First-principles data

hybrid DFT (HSE06) gives TaWGe2Si2 (#12) (P = 2.5 GPa) a N(E) within ~0.2 eV of EF of 0.186 states/eV per atom.
PET-OMat-S (machine-learned potential) predicts that scheelite-type lutetium orthovanadate (#88) (uniaxially strained by +2.4% along [100], zero transverse strain) has a ΔE vs. the undeformed cell of 5.255 meV atom⁻¹ and a uniaxial normal stress (compression negative) of 5.950 GPa.
PET-OMAD-S (machine-learned potential) predicts that Zr2TiGe2 (#127) has a cell volume per atom of 17.9 Å³ per atom.
DFT (r2SCAN) gives AgAu5In2 (#25) (keeping the CoAu5In2 lattice) a N(E) within ~0.2 eV of EF of 0.301 states/eV per atom.
hybrid DFT (HSE06) predicts that Na6CrFeSi2C2O14 (#6) (+2.25% [010]/[100] shear strain) (remark: not the ground state) has a calculated band gap of 3.66 eV.
optPBE-vdW gives Ir5Au (#123) a lowest optical phonon frequency at Γ (imaginary shown as negative) of 61.28 cm-1.
rev-vdW-DF2 predicts that W2TiS5Te (#8) (under biaxial strain of +1% in the (001) plane) has a cell volume per atom of 20.1 Å³ per atom.
HSE06+D3 gives C10H4Cl2N4Se4 (#14) (remark: doubtful) a directionally averaged hole effective mass (harmonic mean) of 2.045 m0.
r²SCAN-L gives Sc3Co2Zn (#123) (remark: not the ground state; doubtful) a cell volume per atom of 16.1 Å³ per atom.
vdW-DF2 predicts that Cs2TlBiCl6 (#225) has a cell volume per atom of 38.0 Å³ per atom.
hybrid DFT (HSE06) gives Cu4CoSn2S7 (C2) (remark: not the ground state) an effective mass of electrons of 0.17 m0.
PET-OMat-S (machine-learned potential) gives Cu4NiSi2S7 (C2) a cell volume per atom of 17.6 Å³ per atom. When it is measured, the volume is 17.69 Å³/atom (diffraction).